Computed values

At the BEEF-vdW level, Ba2PtCu (R3m) shows a N(E) within ~0.2 eV of E_F of 0.845 states/eV per atom and a Fermi velocity averaged over the Fermi surface of 3.364 10⁵ m/s.
At the hybrid DFT (HSE06) level, Ca2TaPt4Si3 (P-4m2) shows a N(E) within ~0.2 eV of E_F of 0.471 states/eV per atom.
At the DFT (r2SCAN) level, TaFe6Ga (P4/mmm) (-3% [001] uniaxial strain) shows a N(E) within ~0.2 eV of E_F of 0.435 states/eV per atom, a spin polarization ratio near the Fermi energy of -57.89 % and a largest local spin magnetic moment μ_spin of 2.323 Bohr magnetons.
According to WC, Nb5C4N (R-3m) has a N(E) within ~0.2 eV of E_F of 0.388 states/eV per atom.
At the DFT (r2SCAN) level, IrNiPd4 (Amm2) (-1.5% biaxial strain in the (001) plane) (remark: doubtful: the run may have ended in a false, metastable or unconverged electronic or spin state) shows a N(E) within ~0.2 eV of E_F of 1.371 states/eV per atom, a spin polarization ratio near the Fermi energy of -47.56 % and a largest local spin magnetic moment μ_spin of 1.070 Bohr magnetons.
According to OFR2, Ni3Au2AgPb2 (Amm2) (remark: doubtful: the average over energy may be far from the value at the Fermi level itself, and can even change the other way) has a N(E) within ~0.2 eV of E_F of 0.598 states/eV per atom.
At the DFT (PBEsol) level, Na2CuSbS4 (Amm2) (ε_biax = +3% in the (001) plane, all other strains zero) (remark: doubtful) shows a N(E) within ~0.2 eV of E_F of 0.728 states/eV per atom and a strain energy per atom of 9.714 meV per atom.
At the MN12-SX level, TaMoC2 (P-6m2) (under +6.75% shear between [0001] and [11-20]) shows a N(E) within ~0.2 eV of E_F of 0.354 states/eV per atom and a Fermi velocity averaged over the Fermi surface of 5.116 10⁵ m/s.
According to DFT (r2SCAN), ZrTe (P-6m2) has a N(E) within ~0.2 eV of E_F of 0.144 states/eV per atom.
According to WC, Rh5Fe (P4/mmm) (remark: not the ground state) has a N(E) within ~0.2 eV of E_F of 1.277 states/eV per atom, a spin polarization ratio near the Fermi energy of 3.86 %, a largest local spin magnetic moment μ_spin of 2.350 Bohr magnetons and an orbital magnetic moment μ_L of the most magnetic species of 0.073 Bohr magnetons.
At the rVV10 level, HfWSe4 (P2/m) (+2.25% biaxial strain in the (001) plane, other dimensions held) shows a N(E) within ~0.2 eV of E_F of 0.627 states/eV per atom, a strain energy per atom of 9.675 meV per atom and an average in-plane stress (tensile positive) of 2.802 GPa.
According to MS-B86bl, GeBi2Se2Te2 (R-3m) (pressure: 6 GPa) (remark: doubtful) has a N(E) within ~0.2 eV of E_F of 0.380 states/eV per atom.
At the rev-vdW-DF2 level, CoPdNi2Si4 (Pm) ((001) biaxial strain, ε = -1.5%) shows a N(E) within ~0.2 eV of E_F of 0.267 states/eV per atom.
At the DFT (PBEsol) level, CoNiSi2 (Pmc2_1) ((001) biaxial strain, ε = -0.5%) shows a N(E) within ~0.2 eV of E_F of 0.339 states/eV per atom, a strain energy per atom of 0.569 meV per atom and an average in-plane stress (tensile positive) of -1.488 GPa.
At the OFR2 level, CrTe2 (Pnnm) ((001) biaxial strain, ε = +1%) (remark: not the ground state) shows a N(E) within ~0.2 eV of E_F of 0.521 states/eV per atom and a largest local spin magnetic moment μ_spin of 2.587 Bohr magnetons.
According to optB88-vdW, VNi7Ge2 (I4/mmm) has a N(E) within ~0.2 eV of E_F of 0.470 states/eV per atom.
At the DFT (LDA) level, V3Se2Te4 (P3m1) (using the Mo3Se2Te4 cell parameters) (remark: doubtful: the smearing may have much effect on the result) shows a N(E) within ~0.2 eV of E_F of 1.066 states/eV per atom, a spin polarization ratio near the Fermi energy of -8.07 % and a largest local spin magnetic moment μ_spin of 0.589 Bohr magnetons.
According to DFT (r2SCAN), Ni2Ge3 (C2/c) has a N(E) within ~0.2 eV of E_F of 0.347 states/eV per atom.
According to hybrid DFT (HSE06), CrRu2Ir6 (C2/m) ((001) biaxial strain, ε = -0.8%) has a N(E) within ~0.2 eV of E_F of 0.645 states/eV per atom.
According to hybrid DFT (HSE06), Sc2NbB6 (P6/mmm) (+1.8% shear strain between [11-20] and [1-100]) has a N(E) within ~0.2 eV of E_F of 0.136 states/eV per atom.
According to hybrid DFT (HSE06), ErZrCo2 (Fm-3m) (ε_biax = +3% in the (110) plane, all other strains zero) has a N(E) within ~0.2 eV of E_F of 0.488 states/eV per atom, a spin polarization ratio near the Fermi energy of 20.07 %, a largest local spin magnetic moment μ_spin of 2.724 Bohr magnetons, a strain energy per atom of 21.17 meV per atom and an average in-plane stress (tensile positive) of 5.736 GPa.
At the DFT (LDA) level, Nb6MoOs (Pmmm) shows a N(E) within ~0.2 eV of E_F of 0.660 states/eV per atom.
At the revTPSS level, Ru5Au (P4/mmm) shows a N(E) within ~0.2 eV of E_F of 1.111 states/eV per atom.
At the DFT (LDA) level, Zr3Ni2Cu (Cmmm) shows a N(E) within ~0.2 eV of E_F of 1.121 states/eV per atom.
At the GAM level, TiSi3TaC5 (P3m1) shows a N(E) within ~0.2 eV of E_F of 0.291 states/eV per atom.
According to DFT (r2SCAN), Hf6InGaN (F-43m) has a N(E) within ~0.2 eV of E_F of 0.818 states/eV per atom.
According to HSEsol, HfRh4In2Si (P4/mmm) ((001) biaxial strain, ε = +1%) has a N(E) within ~0.2 eV of E_F of 0.377 states/eV per atom, a strain energy per atom of 2.756 meV per atom and an average in-plane stress (tensile positive) of 2.821 GPa.
According to DFT (LDA), Bi2Te3 (C2/m) (pressure: 1.5 GPa) has a N(E) within ~0.2 eV of E_F of 0.084 states/eV per atom.
According to MS-B86bl, BiNiO3 (R3m) (using the BiFeO3 cell parameters) has a N(E) within ~0.2 eV of E_F of 0.162 states/eV per atom, a spin polarization ratio near the Fermi energy of 94.56 % and a largest local spin magnetic moment μ_spin of 1.086 Bohr magnetons. Experimentally, unstrained BiNiO3 (P-1) has an ordered moment of 1.76 μB (for Ni, 5 K, neutron powder diffraction).
At the DFT (PBEsol) level, Rb2CoF6 (Fm-3m) (-3.6% [001] uniaxial strain) shows a N(E) within ~0.2 eV of E_F of 0.891 states/eV per atom, a spin polarization ratio near the Fermi energy of -100 % and a largest local spin magnetic moment μ_spin of 0.776 Bohr magnetons.
According to DFT (r2SCAN), LaPtPb2Si (I4mm) (-1.2% [110] uniaxial strain) has a N(E) within ~0.2 eV of E_F of 0.276 states/eV per atom, a strain energy per atom of 0.799 meV per atom and a uniaxial stress (+ tensile, − compressive) of -0.937 GPa.
At the optB88-vdW level, In4BP2Sb3 (C2) shows a N(E) within ~0.2 eV of E_F of 0.428 states/eV per atom.